Simulation summary

r²SCAN gives Ca$_2$NiAlO$_5$ [Ima2] a volumetric mass density of 3.96 g/cc, an energy relative to competing phases of 17 meV per atom, a cohesive energy (E$_{coh}$) of 5.63 eV per atom and a density of states at the Fermi level of 0.08 per eV per atom.

r²SCAN predicts that PbSc2S4 [Pnma] has a lattice contribution to the thermal conductivity along a at 300 K (Boltzmann transport, r2SCAN functional) of 0.65 W/mK, a κ$_L$ along b at 300 K (r2SCAN, phonon BTE) of 1.58 W/mK, a c-axis lattice thermal conductivity at 300 K from the Boltzmann transport equation with r2SCAN of 0.63 W/mK, a κ-weighted median phonon MFP (r2SCAN, BTE, 300 K) of 1.4 nm, an average lattice thermal conductivity κ$_L$ at 300 K without isotope scattering (Boltzmann transport equation, r2SCAN) of 0.96 W/mK and a τ$_{4ph}$⁻¹/τ$_{tot}$⁻¹ for heat-carrying modes (r2SCAN-BTE, T = 300 K) of 22.5 %.

r²SCAN+U with independent particles and r²SCAN+U's gap, where absorption reaches 1 per μm gives spinel Ni$_2$GeO$_4$ (remark: 0.94 eV above the gap) a photon energy at which the absorption coefficient reaches 1 μm⁻¹ of 3.76 eV.

r²SCAN predicts that CdZnTeSe [R3m] has a κ$_L$ along the highest-κ direction at 300 K (r2SCAN, BTE) of 7.25 W/mK.

r²SCANh gives VO [Pmmn] a cell volume per atom of 9.8 Å3/atom. When VO (Fm-3m) is measured, the volume is 8.74 Å³/atom (diffraction).

r²SCAN predicts that Ca$_6$PbO$_8$ [Fm$\bar{3}$m] has a K$_0$ of 102 GPa.

r²SCAN with the gap of HSE06, with independent particles gives GaS [R3m] a largest principal value of the long-wavelength refractive index n$_∞$ of 2.53 and an E$_0$ (Wemple-DiDomenico model) of 6.4 eV.

r²SCAN gives Na$_3$Ta$_{12}$O$_{31}$ [Pm] a net magnetization of 0.00 Bohr magnetons per atom.